DFT results

| Crystal | Symmetry | Method | Result | lab value |
|---|---|---|---|---|
| Cs2ZrI3Cl3 | R3m | HSE06 hybrid DFT | calculated lowest direct bandgap 3.02 eV | - |
| In2AlAsTe3 | Pm | DFT (PBE) | net magnetization 0.00 μB per atom | - |
| AuPbSn | F-43m | DFT (PBEsol) | net magnetization 0.00 μB per atom | - |
| HfH2Br2 | P-4m2 | HSE06 hybrid DFT | calculated lowest direct bandgap 3.81 eV | - |
| GeTe | Pmn2_1 | optB86b-vdW | V/N 27.2 Å^3/atom | GeTe (Fm-3m): volume = 27.16 Å³/atom (diffraction) |
| Nd2CoAlO6 | R-3 | r²SCAN+U | compression modulus 209 GPa | - |
| TbPd2Bi | Fm-3m | r2SCAN meta-GGA | V/N 20.5 Å^3/atom | - |
| monoclinic NbTe2 | - | r²SCAN+rVV10 | calculated band gap Eg 0.00 eV | band gap = 0 eV (a metal, no gap) |
| Y2(CN2)3 | C2/m | r2SCAN meta-GGA | V/N 12.8 Å^3/atom | - |
| BaHCl | P4/nmm | r²SCAN+D3 | formation energy -1.92 eV/atom | - |
| Hg4BClF3 | P1 | r²SCAN+rVV10, from the optical spectrum | ħω_p (Drude) 4.88 eV | - |
| D022 ZrAl3 | - | r2SCAN meta-GGA | crystal density 4.09 g/cm³; formation energy with respect to competing phases 33 meV per atom; cohesive energy 4.61 eV/atom; Fermi-level density of states 0.31 per eV per atom | ZrAl3 (tetragonal, I4/mmm): density = 4.1 g/cm³ |
| chalcopyrite AgGaSe2 | - | r²SCAN+rVV10 | V/N 24.5 Å^3/atom | volume = 24.26 Å³/atom (diffraction) |
| NiPdAs | P-62m | r²SCAN, from the optical spectrum | ħω_p (Drude) 4.00 eV | - |
| BaSrAs2 | P6_3/mmc | r²SCAN+rVV10 | V/N 33.4 Å^3/atom | - |
| Zn4Al4Mo3O16 | P63mc | r2SCAN meta-GGA | V/N 10.3 Å^3/atom | - |